crystal	space group	case	method	remark	result	experiment
CaSc2O4 (calcium scandate)	Cmcm	-	r²SCAN	-	mean atomic volume 11.8 Å³ per atom	CaSc2O4 (Pnma): volume 12.20 Å³/atom (diffraction)
PdCuIn4	I422	neutral N interstitial, 24-atom cell	AM05	doubtful	near-Fermi-level density of states (DOS, window half-width ≈ 0.4 eV) 0.347 states/eV per atom	-
CaGa2Ru	R-3m	-	TM	doubtful: it includes the strain energy of another functional's geometry	formation energy -0.32 eV per atom	-
Ag2Al7CaSr2	C2/m	-	HSE06	-	near-Fermi-level density of states (DOS, window half-width ≈ 0.4 eV) 0.342 states/eV per atom	-
wurtz-stannite AgCd2GaS4	-	C_S defect (site 1 of 3), 1 in 16	GW (G0W0 from r²SCAN)	-	theoretical HOMO-LUMO gap 0.896 eV	-
(100) LaMgPd2Zn surface	I-4m2	6.0 Å film	r²SCAN	doubtful	work function 3.66 eV	-
CSiV3	Cmcm	-	LDA	-	near-Fermi-level density of states (DOS, window half-width ≈ 0.2 eV) 0.618 states/eV per atom	-
Al6CoCu2Ru	P3m1	neutral V_Cu defect (next to 8 Al and 3 Ru), 40-atom cell	r²SCAN+SOC	-	near-Fermi-level density of states (DOS, window half-width ≈ 0.4 eV) 0.403 states/eV per atom	-